Simulation summary

Q: What does r2SCAN+D4 give for ordered Ba0.5Sr0.5TeO3 (R-3)?
A: The theoretical band gap is 4.03 eV.

Experimentally, Ga2O3 (R-3c) has a band gap of 5.1 eV (α, corundum).
Q: What does r²SCAN give for α-Ga2O3 (R-3c)?
A: The theoretical band gap is 3.46 eV.

Task: estimate the HSE06+D3 result for InBr3 (C2/m).
Answer: theoretical band gap 3.85 eV

Q: What does HSE give for LuAlO3 (P21/m)?
A: The theoretical band gap is 5.90 eV.

In the lab, Ba5Ta4O15 (P-3m1) shows a band gap of 3.9 eV (layered perovskite type, powder).
Task: estimate the HSEsol result for Ba5Ta4O15 (P-3m1).
Answer: theoretical band gap 4.44 eV

Q: What does LAK give for Y2ScIn2 (Immm)?
A: The theoretical band gap is 0.00 eV.

As measured, unstrained In0.5Ga0.5P (alloy, F-43m) has a band gap of 1.9 eV (295 K).
Task: estimate the WC result for ordered In0.5Ga0.5P (P3m1) (-2.25% uniaxial deformation along [1-100], cell otherwise fixed).
Answer: theoretical band gap 0.60 eV

Measurements on ZnGeN2 (Pna21) find a band gap of 3.4 eV (direct).
Task: estimate the HSE result for ZnGeN2 (I-42d).
Answer: theoretical band gap 3.02 eV

Task: estimate the BLYP result for TiAu5 (Cmmm) (at 15 GPa).
Answer: theoretical band gap 0.00 eV

Q: What does vdW-DF-cx give for Ti3CuRh2 (P4/mmm)?
A: The theoretical band gap is 0.00 eV.

Q: What does LDA give for VTaCB (P-6m2)?
A: The theoretical band gap is 0.00 eV.

Q: What does B1WC give for Sc3InYN5 (R3m)?
A: The theoretical band gap is 1.50 eV.

Task: estimate the LDA result for ZrV2Al2 (P4/mbm).
Answer: theoretical band gap 0.00 eV

Task: estimate the vdW-DF3-opt1 result for ordered ScSb0.2As0.8 (Immm).
Answer: theoretical band gap 0.00 eV

Task: estimate the r2SCAN+D3(BJ)+SOC result for Cu3Ge (Pm-3m).
Answer: theoretical band gap 0.00 eV

Q: What does r²SCAN give for Mg3Pd6AgAu2 (C2/m)?
A: The theoretical band gap is 0.00 eV.

Task: estimate the HSE result for Ag5BrI4 (I4/mmm) (+2% biaxial strain in the (110) plane, other dimensions held).
Answer: theoretical band gap 1.90 eV

Task: estimate the GGA-PBEsol result for Ca2CuAl7 (P4mm).
Answer: theoretical band gap 0.00 eV

Q: What does HISS give for Pd2Cu2Sn (I4mm)?
A: The theoretical band gap is 0.00 eV.

Task: estimate the LDA result for ordered Sn0.5Si2.5P4 (Pm) (remark: doubtful: the cells may differ in a second way, such as a distortion that only some of them made, so their differences needn't come from the stated change).
Answer: theoretical band gap 0.00 eV

Q: What does r2SCAN+rVV10 give for Pd2AgAs (Fm-3m) (same cell size and shape as Pd2AgSb)?
A: The theoretical band gap is 0.00 eV.

Q: What does HISS give for Pd2InF8 (C2/m) (+1% strain applied along the [010] axis)?
A: The theoretical band gap is 0.00 eV.

Task: estimate the HSE result for NbCo2B4 (Immm).
Answer: theoretical band gap 0.00 eV

In the lab, ZrS2 (P-3m1) shows a band gap of 1.82 eV.
Task: estimate the BLYP result for ZrS2 (P21/m).
Answer: theoretical band gap 1.15 eV

When Ba2BiTaO6 (R-3) is measured, the band gap is 3.2 eV (film, 40 nm, optical absorption).
Task: estimate the r²SCAN result for rhombohedral double perovskite Ba2BiTaO6 (at a pressure of 15 GPa).
Answer: theoretical band gap 2.58 eV

Q: What does HSE give for Co2HfSi2 (I4/mmm) (+1% equibiaxial strain in (110))?
A: The theoretical band gap is 0.00 eV.

Task: estimate the MS-PBEl result for MgSbO2F (P21/m).
Answer: theoretical band gap 3.65 eV

Task: estimate the TPSSh result for Br2ICl (C2/m) (-1.5% biaxial strain in the (001) plane).
Answer: theoretical band gap 2.06 eV

Task: estimate the LDA result for KNaTa2O6 (Fm-3m) (-4.5% biaxial strain in the (001) plane, other dimensions held).
Answer: theoretical band gap 2.27 eV

Task: estimate the mTASK result for MgHgZnSe3 (P3m1) (-3% equibiaxial strain in (11-20)).
Answer: theoretical band gap 1.41 eV

Task: estimate the CAM-B3LYP result for TlNbO3 (P4mm).
Answer: theoretical band gap 5.95 eV

Task: estimate the HSE result for Zr6PtZn (Pm-3).
Answer: theoretical band gap 0.00 eV